We ran MACE-MPA-0 (machine-learned potential) on ordered MgS0.25Se0.75 (Cm) and found that its energy of formation is -1.30 eV/atom.
We ran r2SCAN meta-GGA on InCdGaF6 (P312) and found that its energy of formation is -2.49 eV/atom.
When Cs2K2Cd4As3P (Cm) is calculated with r2SCAN meta-GGA, the energy of formation is -0.52 eV/atom.
We ran vdW-DF-C09 on Ga2HfMg (P4/mmm) and found that its energy of formation is -0.36 eV/atom.
When CdZn3Ba2O6 (C2) is calculated with r²SCAN+D3(BJ)-ATM, the energy of formation is -1.98 eV/atom.
When Fr2RbH3 (I4/mmm) is calculated with LDA+SOC, the energy of formation is -0.22 eV/atom.
We ran PET-OMat-S (machine-learned potential) on Al2Ni4ZrSc (P-6m2) and found that its energy of formation is -0.62 eV/atom.
We ran DFT-LDA on AlGaAg2O4 (P-3m1) (remark: doubtful: it includes the strain energy of another functional's geometry) and found that its energy of formation is -1.90 eV/atom.
When Mg5O2Te3 (I-4m2) is calculated with MACE-MPA-0 (machine-learned potential), the energy of formation is -1.42 eV/atom.
We ran HSE06 hybrid DFT on InZnTi4N2 (P-6m2) and found that its energy of formation is -1.14 eV/atom.
Measurements on CuTi (P4/nmm) find a formation enthalpy of -22.25 kJ/mol (calorimetry). We ran r2SCAN meta-GGA on CuTi (Pmma) (remark: doubtful: it relaxed to a cell whose proportions differ from the given one's by over 8%) and found that its energy of formation is -0.10 eV/atom.
When Ti2Au2NiCuZn2 (P-4m2) is calculated with DFT-LDA (remark: doubtful: it includes the strain energy of another functional's geometry), the energy of formation is -0.31 eV/atom.